Computed values

Calculations on monoclinic Ba₂BiPbS₆ in C2/m with revPBE yield an E_f of -0.79 eV atom⁻¹.
With PBE, we obtain for anti-Th3P4-type La₄Sb₃ (-2.4% [111] uniaxial strain, lateral dimensions fixed) a nearest-neighbor distance averaged over all atoms of 3.200 angstrom, a distance from antimony to the closest atom in its first coordination shell of 3.199 angstrom and a longest center-to-vertex distance in the Sb coordination polyhedron of 3.496 angstrom.
Calculations on Li4PCl in R-3m (+1% biaxial strain in the (0001) plane) with LDA yield an average volume per atom of 17.4 Å3/atom.
Calculations on a sheet of TiS2 with GFN1-xTB (tight binding) (remark: without LO-TO splitting) yield a maximum zone-center phonon frequency (no LO-TO splitting) of 307 cm⁻¹.
With PBEsol+D3(BJ), we obtain for InGaSe2 in R3m an E_f of -0.48 eV atom⁻¹.
Calculations on orthorhombic Sn₂SbVO₆ in Amm2 with r2SCAN+rVV10 (remark: doubtful) yield a hole effective mass mh* harmonically averaged over directions of 0.521 m_0.
With PBE+D3(BJ), we obtain for trigonal WSeS in P3̄m1 an average volume per atom of 18.6 Å3/atom.
Calculations on cubic AlP with PET-MAD-S 1.6 (machine-learned potential) yield an average volume per atom of 20.5 Å3/atom.
With PBEsol+D3, we obtain for Al2CS in P3m1 (-1.6% biaxial strain in the (11-20) plane) a calculated Eg^dir of 2.295 eV.
Calculations on Rb5MnSi2 in P63/mmc with PBE yield an E_f of 0.29 eV atom⁻¹.
Calculations on a free-standing 2D crystal of LiBiBr₄ (biaxially strained in plane by +1%) with PBEsol yield a nearest-neighbor distance averaged over all atoms of 2.793 angstrom, an out-of-plane distance between the outermost atoms of 3.325 angstrom, a distance from bismuth to the closest atom in its first coordination shell of 2.822 angstrom and a longest center-to-vertex distance in the Bi coordination polyhedron of 2.891 angstrom.
Calculations on spinel CdY₂Se₄ in Fd3̄m (applied [110]–[001] shear of +1.5%) with r²SCAN yield a hole effective mass mh* harmonically averaged over directions of 0.424 m_0, an E_strained − E_unstrained of 0.520 meV per atom and a shear stress σs of 0.384 GPa.
With LDA, we obtain for orthorhombic SnPbTe₂ in Pmn2₁ (remark: doubtful: it includes the strain energy of another functional's geometry) an E_f of -0.29 eV atom⁻¹.
With PBE+D3(BJ), we obtain for tetragonal ordered FeS₀.₂₅Te₀.₇₅ in P4mm an average volume per atom of 19.4 Å3/atom.
With LDA, we obtain for tetragonal ordered Nb₀.₅Ta₀.₅Si in P4/mmm a lowest optical-branch frequency at the BZ center (negative for an imaginary mode) of 45.91 cm⁻¹.
With PBE, we obtain for rhombohedral Ir₃NiSi₄ in R3 a DOS within ~0.2 eV of EF of 0.298 states/eV per atom.
With PW91, we obtain for rhombohedral ordered W₀.₇₅Mo₀.₂₅ in R3̄m a DOS within ~0.2 eV of EF of 0.499 states/eV per atom and a mean Fermi velocity ⟨vF⟩ of 7.740 10⁵ m/s.
Calculations on akimotoite (MgSiO₃) with BLYP yield a lowest optical-branch frequency at the BZ center (negative for an imaginary mode) of 260.0 cm⁻¹.
With rigid-ion Morse (force field), we obtain for trigonal MgCo₃O₄ in P3m1 (remark: not the ground state; without LO-TO splitting) a maximum zone-center phonon frequency (no LO-TO splitting) of 642 cm⁻¹.
Calculations on orthorhombic ordered Ge₀.₅Si₀.₅O₂ in C222₁ with PBEsol yield a CBM effective mass of 0.52 m_0.
Calculations on rock-salt NbC in Fm3̄m with WC yield a bulk modulus B of 318 GPa. Experimentally, it has a bulk modulus of 320 GPa (298 K, isothermal).
Calculations on orthorhombic ordered Sn₀.₅Ge₀.₁₂₅Si₀.₃₇₅ in Pmm2 ((010) plane strained biaxially by -2.4%) with GFN1-xTB (tight binding) yield an E_strained − E_unstrained of 8.937 meV per atom and a ⟨σ∥⟩ (tension positive) of -1.669 GPa.
With PBEsol, we obtain for cubic BaZrO₃ (-2% strain applied along the [111] axis) a calculated Eg^dir of 3.169 eV. In experiments on unstrained BaZrO3 (cubic perovskite, Pm-3m), the smallest direct gap is 4.89 eV (UV-visible transmittance).
Calculations on rhombohedral NaNbO₃ in R3c with GW (G0W0 from PBEsol) yield a calculated Eg^dir of 4.274 eV. In experiments on NaNbO3 (Pbcm), the smallest direct gap is 4.45 eV (295 K, spectroscopic ellipsometry).